Simulation summary

rhombohedral In6TeO12 (space group R-3) by DD-r2SCANH with spin-orbit coupling => theoretical band gap 3.88 eV
orthorhombic AlGa2InO6 (space group Pna2_1) by HSEsol => theoretical band gap 4.30 eV
trigonal Co3Fe2Mn (space group P-3m1) by r2SCAN meta-GGA => theoretical band gap 0.00 eV
rhombohedral RuNiF6 (space group R-3) by HSE06 hybrid DFT => theoretical band gap 2.44 eV
monoclinic Ga2Cu2SeS3 (space group C2) by HSE06 hybrid DFT => theoretical band gap 1.94 eV; vs experiment: CuGaS1.5Se0.5 (alloy, I-42d): band gap 2.29 eV (experimental value quoted from Samanta)
monoclinic VTi2O4 (space group C2/c) by r2SCANh => theoretical band gap 1.29 eV
orthorhombic InYN2 (space group Pna2_1) by HSE06 hybrid DFT => theoretical band gap 2.54 eV
rhombohedral PaYTe4 (space group R-3m) by r2SCANh => theoretical band gap 1.14 eV
rhombohedral ZnHgSeS (space group R3m) by G0W0 with spin-orbit coupling => theoretical band gap 1.21 eV
monoclinic V2Se3 (space group C2/m) by r2SCAN+rVV10 => theoretical band gap 0.37 eV
tetragonal CdCu2SiSe4 (space group I-42m) by DD-RSH-CAM with spin-orbit coupling => theoretical band gap 1.93 eV
orthorhombic VBa2N3 (space group Cmce) by HSE06 hybrid DFT => theoretical band gap 2.40 eV
cubic Hg4Te3S (space group P-43m) by HSE06 hybrid DFT => theoretical band gap 0.00 eV
trigonal Nb4Ba5O15 (space group P-3m1), start: r²SCAN by GW (G0W0 from r2SCAN) => theoretical band gap 4.51 eV; vs experiment: band gap 3.8 eV
lapieite (NiCuSbS3) by HSE06 hybrid DFT => theoretical band gap 1.42 eV
tetragonal Ag5Ti2 (space group I4/mmm) by r2SCAN meta-GGA => theoretical band gap 0.00 eV
monoclinic GaCdLiS3 (space group Cm) by HSE06 hybrid DFT => theoretical band gap 2.88 eV
matlockite-type BaClF by HSE06 hybrid DFT => theoretical band gap 6.80 eV
orthorhombic CuGeAsTe (space group Pca2_1) by HSE06 hybrid DFT => theoretical band gap 0.37 eV
trigonal PdLaSbO6 (space group P312) by HSE06 hybrid DFT => theoretical band gap 3.55 eV
monoclinic SF6 by r2SCAN+rVV10 => theoretical band gap 7.34 eV
orthorhombic AlCdSbTe (space group Pmn2_1) by HSEsol => theoretical band gap 1.84 eV
CaGeO3 wollastonite (space group P-1) by HSE06 with spin-orbit coupling => theoretical band gap 5.42 eV
FeCo4Ni7 (space group P-1) by r2SCAN meta-GGA => theoretical band gap 0.00 eV